First-principles data

Formula	Symmetry	Case	Functional	Remark	Result	experiment
Mg2YSbO6	R3, no. 146	shear strain of +3.6% between the [0001] and [1-100] directions	LDA	-	calculated min. direct gap 3.727 eV	-
Be4Zn2Se5Te	P3m1, no. 156	(0001) in-plane biaxial strain of -0.5%	HSE	-	calculated min. direct gap 2.864 eV; strain energy per atom 0.591 meV/atom; average in-plane stress (tensile positive) -0.782 GPa	-
ordered Cd0.6Hg0.4S	Imm2, no. 44	(001) in-plane biaxial strain of +1.5%	HSE	-	calculated min. direct gap 1.268 eV; strain energy per atom 1.633 meV/atom; average in-plane stress (tensile positive) 0.723 GPa	-
Tl2ZnF4	I4/mmm	+2% biaxial strain in the (001) plane, other dimensions held	HSE	-	calculated min. direct gap 5.067 eV; median photon energy of the optical transitions 8.803 eV; strain energy per atom 2.641 meV/atom; average in-plane stress (tensile positive) 1.565 GPa	-
LiBa4Bi3O12	Im-3m, no. 229	-	r²SCAN	-	calculated min. direct gap 0.981 eV	-
stannous oxide	Pca2_1, no. 29	-1.5% uniaxial strain parallel to [100]	HSE	-	calculated min. direct gap 2.852 eV; harmonic average of the effective mass of holes over crystal directions 0.764 mₑ; median photon energy of the optical transitions 5.023 eV	unstrained SnO (P4/nmm): smallest direct gap 2.27 eV
CaAsP2	P-1, no. 2	-	evGW0@PBEsol	-	calculated min. direct gap 1.458 eV	-
C6H14O5	C2, no. 5	pressure: 1.5 GPa	DD-r2SCANH	-	calculated min. direct gap 10.22 eV	-
Ga3Al2AsNP3	C222_1, no. 20	(001) in-plane biaxial strain of +1%	HSE	-	calculated min. direct gap 1.879 eV	-
Mg5Hg2Se7	R3m	-	PBEsol+D3	-	calculated min. direct gap 0.724 eV	-
Ba2AuO2Br	R-3m	-	GGA-PBEsol	-	calculated min. direct gap 2.268 eV	-
tellurium dioxide	Aea2, no. 41	-	MGGAC	doubtful: the gap is so narrow that the bands may be crossed or inverted	calculated min. direct gap 1.063 eV	TeO2 (alpha-TeO2 (paratellurite), P41212): smallest direct gap 3.79 eV (powder, diffuse reflectance spectroscopy)
orthorhombic Bi2Se3	Pnma	+0.75% uniaxial strain along [010]	r2SCAN0	-	calculated min. direct gap 2.354 eV	unstrained Bi2Se3 (tetradymite, R-3m): band gap 0.27 eV (298 K)
C12H12S4	P2_1/c, no. 14	pressure: 6 GPa	SCAN	-	calculated min. direct gap 1.110 eV	-
SrSc2TiO6	P4/mmm	on the lattice of SrSc2HfO6	HSEsol	-	calculated min. direct gap 1.137 eV	-
LaBiAl2O6	P4/mmm	-	DD-r2SCANH	-	calculated min. direct gap 5.000 eV	-